Computed values

Within RPBE, a (100)-oriented orthorhombic TeO3 surface (No. 62) (13.2-Å-thick slab) (remark: doubtful: it includes the strain energy of another functional's geometry) is found to have a surface energy γ of 0.89 J/m2. Sn2SiGeO8 (Pm) was studied in MACE-MPA-0 (machine-learned potential), where its G_VRH equals 109.3 GPa, its Young's modulus (Voigt–Reuss–Hill average) equals 277.9 GPa, its maximum phonon frequency at Γ (simulation cell) equals 794.5 cm⁻¹ and its ΔH_mix relative to SnSiO4 (Pmn21) and SnGeO4 (Pmn21) equals 0.636 meV/atom. Within r2SCAN+D3(BJ), a P dopant on a Se site (PSe) in hexagonal Al2TeSe (No. 186) (1/8 substitution) is found to have a lattice constant a of 3.924 angstrom, a c of 16.56 angstrom, an average nearest-neighbor distance at the 3-coordinate dopant site of 2.355 angstrom and a relative variation of the volume per atom of -1.776 %. A neutral Si vacancy (VSi) (site 2 of 4) in monoclinic Sn4Si4C5Ge3 (No. 6) (32 atoms per supercell, pure elements as reference) was studied in r²SCAN, where its ΔE_f equals 1.01 eV. trigonal ScGe2SbS5 (No. 156) was studied in LDA, where its theoretical E_g (direct) equals 0.799 eV. Within PW91, As substituting for O (site 2 of 4) in monoclinic AlNbO4 (C2/m) (1 in 32) (remark: doubtful) is found to have a net magnetic moment of the simulation cell (spin only) of 1 Bohr magnetons and a maximum local spin moment of 0.578 Bohr magnetons. orthorhombic CaZnF4 (No. 65) was studied in GGA-PBEsol, where its lattice constant a equals 6.873 angstrom, its b lattice parameter equals 7.046 angstrom, its c equals 3.348 angstrom, its mass per unit volume equals 3.717 g/cm³, its average nearest-neighbour interatomic distance equals 2.062 angstrom and its shortest interatomic distance equals 1.980 angstrom. A Pd dopant on a Co site (PdCo) (site 3 of 4) in tetragonal Fe3Co4 (No. 107) (x_Pd = 12.5%) was studied in GGA-PBEsol, where its lattice constant a equals 2.780 angstrom, its c equals 20.32 angstrom, its average nearest-neighbor distance at the 8-coordinate dopant site equals 2.518 angstrom and its relative variation of the volume per atom equals 3.451 %. monoclinic Hf3Zr2N5 (No. 12) was studied in PET-MAD-S 1.6 (machine-learned potential), where its lowest optical phonon frequency at Γ (imaginary shown as negative) equals 103.8 cm⁻¹. Within GGA-PBEsol, neutral antisite Al on the Mn sublattice (AlMn) in C38-type MnAlGe (24-atom simulation cell) is found to have a density of electronic states g(E) within roughly 0.4 eV on either side of the Fermi level of 0.512 states/eV per atom, an electron spin polarization in an energy window around E_F of -30.18 %, a net magnetic moment of the simulation cell (spin only) of 11.35 Bohr magnetons and a maximum local spin moment of 1.974 Bohr magnetons. Within RPBE, a neutral Pt vacancy (VPt) in pyrite-type PtBi2 (24-atom simulation cell) is found to have a density of electronic states g(E) within roughly 0.4 eV on either side of the Fermi level of 0.475 states/eV per atom. Within PET-OMat-S (machine-learned potential), a (001)-oriented orthorhombic TiCoSi surface (No. 62) (6.9-Å-thick slab) is found to have a surface energy γ of 2.51 J/m2. a (010)-oriented monoclinic NaY2ScS4 surface (No. 12) (7.7-Å-thick slab) was studied in GGA-PBE, where its theoretical VBM–CBM gap equals 0.00 eV. Within HSEsol, a neutral Ta vacancy in MgTa2O6 (Pmn21) (36-atom cell) is found to have a theoretical largest eigenvalue gap in the neighborhood of the Fermi level of 2.248 eV, a theoretical E_LUMO − E_HOMO of 1.746 eV, a net magnetic moment of the simulation cell (spin only) of 5 Bohr magnetons and a maximum local spin moment of 0.950 Bohr magnetons. In the lab, undoped MgTa2O6 (P42/mnm) shows a band gap of 4.28 eV (absorption edge in optical transmission). A neutral Ta-on-Nb antisite in TaNbC (C2/m) (under +1.5% of biaxial strain in the (11-20) plane, 24-atom cell) was studied in GGA-PBE, where its average nearest-neighbor outward relaxation at the defect site equals -0.009 angstrom and its maximum change in position of a host atom equals 0.011 angstrom. Li3NbTeS3 (R3m) was studied in GGA-PBEsol, where its bulk elastic modulus equals 11 GPa. Within GGA-PBE, YZnSiN3 (Cc) (remark: doubtful) is found to have a directionally averaged hole effective mass (harmonic mean) of 1.590 mₑ. cubic Hg4SeS3 (No. 215) was studied in HSE, where its theoretical VBM–CBM gap equals 0.30 eV. The (110) surface of Cr (Im-3m) (10.1 Å film) was studied in RPBE (remark: doubtful), where its electron work function equals 4.66 eV. Measurements on Cr (Im-3m) find a work function of 4.4 eV (photoelectric). A neutral W vacancy (VW) in rhombohedral Li2TiWO6 (No. 146) (40-atom simulation cell) was studied in GGA-PBE, where its average nearest-neighbor outward relaxation at the defect site equals -0.262 angstrom and its maximum change in position of a host atom equals 1.670 angstrom. a (110)-oriented cubic HfSiO4 surface (No. 216) (11.7-Å-thick slab) was studied in SevenNet-l3i5 (machine-learned potential), where its surface energy γ equals 1.47 J/m2. Within GGA-PBEsol, orthorhombic Mg2CoZnO4 (No. 25) is found to have a maximum local spin moment of 2.377 Bohr magnetons. Within PET-OMat-S (machine-learned potential), IrSn4 (Ccce) is found to have a V/N of 23.7 Å³/atom. Experiment gives IrSn4 (I41/acd) a volume of 22.66 Å³/atom (diffraction). Within HSE06@PBE, trigonal Ga2AlP3 (No. 156) is found to have a theoretical VBM–CBM gap of 2.32 eV.